{"compound": "Pb7S6Se", "space_group": "C2/m", "system": "+2% uniaxial strain along [001]", "method": "PBEsol", "energy relative to the unstrained cell [meV/atom]": 1.733, "uniaxial stress, positive in tension [GPa]": 1.085}
{"compound": "Au3Ga", "space_group": "Pm-3m", "method": "PET-OMAD-S (machine-learned potential)", "volume [Å³ per atom]": 17}
{"compound": "SnSi2CGe2", "space_group": "Imm2", "system": "-1% biaxial strain in the (001) plane", "method": "PBEsol", "longest distance from C to its first shell of neighbours [Å]": 2.251, "strain normal to the (001) plane [%]": 0.862}
{"compound": "Mg2ZnHgSTe3", "space_group": "Pmm2", "system": "-0.5% biaxial strain in the (001) plane", "method": "PBEsol", "mean electron effective mass [electron masses]": 0.11}
{"compound": "W3NbSSe7", "space_group": "P3m1", "method": "PBE+D3(BJ)", "lattice constant a [Å]": 3.297, "lattice constant c [Å]": 25.27, "density [g/cm³]": 8.584, "mean distance to the nearest neighbour [Å]": 2.529, "shortest distance from W to its first shell of neighbours [Å]": 2.430, "longest distance from W to its first shell of neighbours [Å]": 2.547}
{"compound": "TiHfGe2O8", "space_group": "Pm", "system": "+1.6% uniaxial strain along [010]", "method": "PBE", "calculated band gap [eV]": 3.4}
{"compound": "Mo2Hf2Se5Te3", "space_group": "P3m1", "method": "PBE+D3(BJ)", "density [g/cm³]": 7.880, "mean distance to the nearest neighbour [Å]": 2.651, "lattice constant a [Å]": 3.489, "lattice constant c [Å]": 26.51, "mean distance from the Hf site to its 6 nearest neighbours [Å]": 2.752}
{"compound": "MoHfCN", "space_group": "P-6", "method": "MACE-MPA-0 (machine-learned potential)", "shear modulus (Hill average) [GPa]": 59.60, "Young's modulus (Hill average) [GPa]": 165.2, "elastic constant C11 [GPa]": 308.6, "elastic constant C12 [GPa]": 243.7, "elastic constant C13 [GPa]": 154.6, "elastic constant C33 [GPa]": 444.8}
{"compound": "ordered Ga0.5Al0.5N", "space_group": "P3m1", "system": "-0.75% uniaxial strain along [0001]", "method": "LDA", "calculated smallest direct gap [eV]": 2.883}
{"compound": "BiNaO2", "space_group": "R-3m", "system": "+1.5% biaxial strain in the (10-10) plane", "experimental value": "unstrained BiNaO2 (C2/c): volume 15.60 Å³/atom (diffraction)", "method": "PBE", "volume [Å³ per atom]": 16}
{"compound": "RuTiSr2O6", "space_group": "P4/mmm", "system": "-0.75% biaxial strain in the (001) plane", "method": "PBEsol", "lattice constant a [Å]": 3.855, "lattice constant c [Å]": 7.877, "density [g/cm³]": 5.961, "mean distance to the nearest neighbour [Å]": 2.090, "shortest distance from O to its first shell of neighbours [Å]": 1.927, "longest distance from O to its first shell of neighbours [Å]": 1.997}
{"compound": "ZrHfZn2O6", "space_group": "Fm-3m", "method": "PBE", "formation energy [eV per atom]": -1.9}
{"compound": "ordered Sn0.5Si0.5O2", "space_group": "Cmmm", "system": "-1.2% biaxial strain in the (010) plane", "method": "PBEsol", "calculated smallest direct gap [eV]": 2.443}
{"compound": "CuAgAs2S2", "space_group": "Pmn2_1", "system": "-2% biaxial strain in the (010) plane", "method": "PBE", "lattice constant a [Å]": 3.815, "lattice constant b [Å]": 12.09, "lattice constant c [Å]": 5.591, "density [g/cm³]": 4.964, "mean distance to the nearest neighbour [Å]": 2.322, "shortest distance from Cu to its first shell of neighbours [Å]": 2.308}
{"compound": "NdMn2Si2", "space_group": "I4/mmm", "system": "-2% uniaxial strain along [001]", "experimental value": "unstrained NdMn2Si2 (I4/mmm): volume 16.98 Å³/atom (diffraction)", "method": "PET-OMat-S (machine-learned potential)", "volume [Å³ per atom]": 16}
{"compound": "Ga2Sc2YN5", "space_group": "Immm", "method": "SevenNet-0 (machine-learned potential)", "lowest optical phonon at the zone centre (negative if imaginary) [cm⁻¹]": -201.3}
{"compound": "Pt3Co3Fe2", "space_group": "P-4m2", "system": "+1.6% biaxial strain in the (001) plane, other dimensions held", "method": "CHGNet 0.3.0 (machine-learned potential)", "energy relative to the unstrained cell [meV/atom]": 5.235, "mean in-plane stress, positive in tension [GPa]": 3.954}
{"compound": "InCuGeS4", "space_group": "I-4", "system": "+2.4% biaxial strain in the (001) plane, other dimensions held", "method": "PBE", "remark": "doubtful", "hole mass (harmonic mean over directions) [m_e]": 1.364}
{"compound": "ordered Sc0.5Ga0.5N", "space_group": "R-3m", "method": "GW (G0W0 from PBE)", "calculated band gap [eV]": 2.6}
{"compound": "NbTiO4", "space_group": "I-4m2", "method": "r2SCAN", "volume [Å³ per atom]": 12}
{"compound": "ordered Sc0.5In0.5N", "space_group": "C2/m", "method": "MACE-MPA-0 (machine-learned potential)", "volume [Å³ per atom]": 12}
{"compound": "dinickel germanide", "space_group": "P6_3/mmc", "system": "at 15 GPa", "method": "LDA", "volume [Å³ per atom]": 10}
{"compound": "HfZrS4", "space_group": "P-4m2", "method": "PBEsol", "volume [Å³ per atom]": 20}
{"compound": "SnVTi2Se8", "space_group": "P-3m1", "system": "on the lattice of Hf2VSnSe8", "method": "vdW-DF-cx", "net magnetic moment [μB per atom]": 0.1}
{"compound": "willemite-II Si3N4", "space_group": "I-43d", "system": "at 8 GPa", "experimental value": "Si3N4 (amorphous) at ambient pressure: band gap 5.0 eV (approximate value)", "method": "GFN1-xTB (tight binding)", "calculated band gap [eV]": 4.7}
{"compound": "parascandolaite (potassium trifluoromagnesate)", "method": "PW91", "calculated band gap [eV]": 7.2}
{"compound": "ZnCd2MgSe4", "space_group": "I-4", "method": "PBE", "bulk modulus [GPa]": 48}
{"compound": "MnCdTe2", "space_group": "R3m", "system": "-2.25% uniaxial strain along [11-20], other dimensions held", "method": "PBE", "remark": "not the ground state", "largest spin moment on one atom [μB]": 4.289, "energy relative to the unstrained cell [meV/atom]": 3.254, "uniaxial stress, positive in tension [GPa]": -1.341}
{"compound": "BaMoS4", "space_group": "I41/a", "method": "TPSS", "hole mass (harmonic mean over directions) [m_e]": 1.271}
{"compound": "In8SeSTe6", "space_group": "Cmm2", "system": "at 3 GPa", "method": "r2SCAN", "volume [Å³ per atom]": 29}
{"compound": "CdMg3N2I2", "space_group": "Cmm2", "system": "+0.8% uniaxial strain along [010]", "method": "r2SCAN", "calculated band gap [eV]": 1.3}
{"compound": "GaIn2P3", "space_group": "Imm2", "method": "PBEsol", "lattice constant a [Å]": 4.040, "lattice constant b [Å]": 12.14, "lattice constant c [Å]": 5.739, "density [g/cm³]": 4.628, "mean distance to the nearest neighbour [Å]": 2.419, "shortest distance from In to its first shell of neighbours [Å]": 2.526}